First-principles data

## SrNi$_2$Ge (P6$_3$/mmc, no. 194), neutral Sr self-interstitial, 32-atom cell
DFT-r2SCAN results
electronic density of states near the Fermi level (within about 0.4 eV): 0.606 states/eV per atom

## In$_2$AlN$_3$ (1 0 0) (I-4m2, no. 119), 8.4 Å film
DFT-HSE06 results
theoretical lowest direct band-gap energy E$_{dir}$: 1.573 eV

## TaMoAs2 (P-3m1)
DFT-HSE06 results
electronic density of states near the Fermi level (within about 0.2 eV): 0.355 states/eV per atom
average Fermi velocity: 5.367 10⁵ m/s

## SnGe$_3$ (11-20) (R3m, no. 160), 8.3 Å film, hydrogen-capped
DFT-r2SCAN results
ionization potential: 4.57 eV

## InGa$_3$S$_4$ (R3m, no. 160)
r2SCAN+D3(BJ) results
unit-cell parameter a: 3.653 angstrom
cell parameter along the c axis: 47.21 angstrom

## Sc$_2$In$_2$S (11-20) (R-3m, no. 166), 8.7 Å film
DFT-PBEsol results
work function Φ: 3.18 eV

## zinc silicate-II, Se on the Si site, 1 in 6
mBEEF results
remark: doubtful: it includes the strain energy of another functional's geometry
substitution energy: 8.87 eV

## Sc$_3$SiSe (0 0 1) (P2$_1$/m, no. 11), 15.1 Å film
PET-MAD-S 1.6 (machine-learned potential) results
surface energy: 0.97 J/m²

## Cu$_3$Nb$_2$O$_8$ (P-1, no. 2), Lu on the Nb site, 1 in 4
DFT-HSE06 results
remark: not the ground state
theoretical E$_{LUMO}$ − E$_{HOMO}$: 1.911 eV
net μ$_{spin}$ per cell: 4 μ_B
maximum atom-resolved spin moment: 0.760 μ_B

## ZnSnSbBi (R3m, no. 160)
DFT (LDA) results
remark: doubtful: it includes the strain energy of another functional's geometry
formation enthalpy: 0.09 eV per atom

## MnAsSe$_4$, 2D sheet
DFT (LDA) results
work function Φ: 5.63 eV

## RhPd$_3$Te$_6$ (R3, no. 146), In on the Pd site (site 2 of 3), 1 in 12
optB88-vdW results
remark: doubtful
electronic density of states near the Fermi level (within about 0.4 eV): 0.510 states/eV per atom

## Be$_2$ZnTe$_3$ (Cc, no. 9), Al on the Zn site, 1 in 6
DFT-r2SCAN results
unit-cell parameter a: 7.124 angstrom
cell parameter along the b axis: 12.41 angstrom
cell parameter along the c axis: 7.058 angstrom
doped-site bond distance d$_{avg}$, averaged over the 4 nearest neighbours: 2.667 angstrom
change in average atomic volume: 0.210 %

## HfTaNb$_6$ (Amm2, no. 38), neutral Nb-site vacancy (site 4 of 4), 32-atom cell, from the pure elements
DFT-r2SCAN results
formation enthalpy: 2.57 eV

## HgZn7SeTe7 (Pm), neutral Zn vacancy (site 7 of 7), 32-atom cell, from the pure elements
DFT-HSE06 results
remark: doubtful: it includes the strain energy of another functional's geometry
formation enthalpy: 2.91 eV

## Ga$_2$NP (P-4m2, no. 115), neutral Ga-site vacancy (next to 4 P), 32-atom cell, from the pure elements
DFT-PBEsol results
remark: doubtful
formation enthalpy: 2.46 eV

## LiAlSe2 (I-42d), (110) surface, 6.2 Å film
HSEsol results
ionization potential: 6.61 eV

## Hf3TiIr2Al16 (I4mm)
r2SCAN+D3(BJ)-ATM results
electronic density of states near the Fermi level (within about 0.4 eV): 0.361 states/eV per atom
Hf$_2$IrAl$_8$–Ti$_2$IrAl$_8$ mixing energy (P4/mmm endmembers as reference): 2.126 meV atom⁻¹

## Ti2Sn3Se10 (C2/m)
HSE12 results
electronic density of states near the Fermi level (within about 0.4 eV): 0.142 states/eV per atom

## Zn$_2$Ga$_2$Al$_3$ (P-1, no. 2), neutral Ga-site vacancy, 28-atom cell
DFT-r2SCAN results
electronic density of states near the Fermi level (within about 0.4 eV): 0.350 states/eV per atom

## Al4Te3SSe2 (Cm)
DFT-r2SCAN results
directional harmonic mean hole mass ⟨1/m$_h$*⟩⁻¹: 0.353 m_0
Voigt–Reuss–Hill shear modulus: 10.88 GPa
Young's modulus E in the Hill approximation: 28.48 GPa
Al$_2$S$_2$Se–Al$_2$Te$_2$Se mixing energy (I41md endmembers as reference): 10.51 meV atom⁻¹
Poisson's ratio (Hill): 0.308
isotropic aggregate V$_P$: 3.328 km s⁻¹

## Nb$_3$S$_4$ (P6$_3$/m, no. 176)
MS-B86bl results
electronic density of states near the Fermi level (within about 0.4 eV): 0.425 states/eV per atom

## Hf$_{10}$Ga$_6$N (11-20) (P-31m, no. 162), 7.9 Å film
DFT-HSE06 results
theoretical E$_{gap}$: 0.00 eV

## SiSn (Fmmm, no. 69), neutral interstitial H, 32-atom cell, Sn-rich
SevenNet-0 (machine-learned potential) results
formation enthalpy: -0.18 eV

## Ag4Cu3 (R-3m), neutral Ag vacancy (next to 12 Ag), 28-atom cell
DFT-r2SCAN results
mean radial displacement of the defect's first coordination shell (positive outward): -0.020 angstrom
displacement d$_{max}$ of the most displaced host atom: 0.048 angstrom

## chalcopyrite CdGeP2 (I-42d), Zn substituting for Ge, 1 in 8
DFT-r2SCAN results
unit-cell parameter a: 5.716 angstrom
cell parameter along the c axis: 10.99 angstrom
doped-site bond distance d$_{avg}$, averaged over the 4 nearest neighbours: 2.354 angstrom
change in average atomic volume: -0.040 %

## Li2O (Fm-3m)
revM11 results
theoretical width of the largest electronic gap close to E$_F$: 12.04 eV
theoretical E$_{LUMO}$ − E$_{HOMO}$: 12.04 eV
observed: optical gap 6.6 eV (optical absorption)

## GeO$_2$ (germania) (C2/m, no. 12), (0 0 1)-oriented surface, 10.6 Å film
HISS results
theoretical lowest direct band-gap energy E$_{dir}$: 5.818 eV
observed: bulk GeO2 (rutile, P42/mnm): band gap 4.68 eV (10 K, optical absorption)

## CoC4N2H8O4 (C2/m), neutral C vacancy (3-fold site), 38-atom cell
SCAN+rVV10 results
net μ$_{spin}$ per cell: 6 μ_B
maximum atom-resolved spin moment: 2.659 μ_B

## L21 TiFe$_2$Al (1 1 0), 4.1 Å film
DFT-r2SCAN results
remark: doubtful
work function Φ: 4.16 eV

## Pb$_2$Sn$_2$Se$_2$STe (Amm2, no. 38)
r2SCAN+rVV10+SOC results
formation enthalpy: -0.46 eV per atom

## In$_3$Ga$_2$Al$_3$N$_8$ (Cmm2, no. 35), neutral Ga-site vacancy (site 1 of 2), 32-atom cell, from the pure elements
DFT-PBEsol results
remark: doubtful: the cell, or its vacuum, may be too small for this result
formation enthalpy: 6.01 eV